famatinite-type InGa3N4
functional: r2SCAN
calculated direct band gap: 1.375 eV
lab value: In0.25Ga0.75N (alloy, wurtzite, P63mc): band gap 2.71 eV (film, spectroscopic ellipsometry)

Cs1 H1 Se1 in P21/m
functional: N12-SX
calculated direct band gap: 3.639 eV
directionally averaged hole effective mass (harmonic mean): 1.052 m_e

Br6 Cu2 Sn1 in R-3
functional: r²SCAN+D3(BJ)
calculated direct band gap: 0.448 eV

Ge2 Nb1 O6 Y1 in Amm2
functional: PBEsol
calculated direct band gap: 3.165 eV